β-MoSi2 (P6_222), (0001) surface, slab thickness = 8.8 Å by r2SCAN (remark: doubtful: it includes the strain energy of another functional's geometry) => E_surf 2.14 J m-2
C49 ZrSi2, (001) surface, slab thickness = 7.4 Å by LDA (remark: doubtful: it includes the strain energy of another functional's geometry) => E_surf 1.82 J m-2
Pt2Ga3, thin (0001)-oriented layer, film thickness ~10 Å by WC => density of states N(E) averaged over approximately EF ± 0.2 eV 0.192 states/eV per atom
Y2LaScSi4O14 (C2) by RPBE (remark: doubtful) => hole effective mass (harmonic mean over directions) 2.660 m_0
Na3Li3Bi2 (P-6m2), (11-20) surface, slab thickness = 10.4 Å by PBE => electron affinity χ 3.14 eV
MoSi2-type Au2Al (I4/mmm), (110) surface, slab thickness = 9.4 Å by PBE => computed electronic band gap 0.00 eV; vs lab value: bulk Au2Al (phase not stated): band gap 0 eV (metallic, no gap)
CsKF2 (P4/mmm) by r2SCAN => CBM effective mass 0.49 m_0
SnGe2SeTe2 (P3m1), (11-20) surface, slab thickness = 4.2 Å by PW91 => electron affinity χ 3.99 eV
BaCd2Sb2 (P-3m1), (10-11) surface, slab thickness = 3.7 Å by PBEsol => electron affinity χ 3.30 eV
3R-MoTe2 (R3m), sheet, 1 layer by rev-vdW-DF2 => cleavage energy 0.36 J m-2
tetradymite-type Sb2SeTe2, two-dimensional crystal, 1L by LDA => electron affinity χ 4.49 eV
TaNbN2 (P-6m2), (11-20) surface, 5.9 Å film by PBEsol => density of states N(E) averaged over approximately EF ± 0.2 eV 0.625 states/eV per atom
HfO2 (P-3m1), two-dimensional crystal, number of layers: 2 by PBE+D3(BJ) => computed minimum direct band gap 4.979 eV; vs lab value: bulk HfO2 (monoclinic, P21/c): smallest direct gap 5.61 eV (powder, 300 K, diffuse reflectance)
Hf2ZrTiO8 (I-42m), neutral O monovacancy (4-fold site), 24 atoms per supercell, pure elements as reference by MACE-MPA-0+D3(BJ) (machine-learned potential) => formation energy E_f 5.37 eV
LiAgO (P-42m) by HSE06 => computed maximum gap around the Fermi energy 1.988 eV, computed energy gap between occupied and unoccupied states 1.988 eV
Cs2PbSnI3Cl3 (Pmmm) by PBE => CBM effective mass 0.20 m_0
Na2Au2PbGe (Cm), neutral Na monovacancy (site 2 of 2), 24 atoms per supercell, pure elements as reference by PBE => formation energy E_f 1.24 eV
Zn4SO3 (P-43m) by PBE => a-axis lattice constant 4.821 Å
Pb2SSe (R-3m), Te substituting for Se, 1 in 7 by PBEsol => substitution energy 0.51 eV
Li3PSeS3 (Cm) by PBE => formation energy -0.89 eV per atom
ullmannite-type PdSbS (P2_13), (001) surface, slab thickness = 9.4 Å by r2SCAN => work function 4.91 eV
GeSiO4 (P-42_1m), (100) surface, slab thickness = 4.3 Å by PBE => electron affinity χ 5.39 eV
Mg2SiGeO6 (Cm) by MACE-MPA-0 (machine-learned potential) => bulk modulus 140 GPa
Ta4MnS8 (P6_3/mmc), neutral Ta monovacancy (site 2 of 2), 26 atoms per supercell, pure elements as reference by optB86b-vdW (remark: doubtful: it includes the strain energy of another functional's geometry) => formation energy E_f 4.75 eV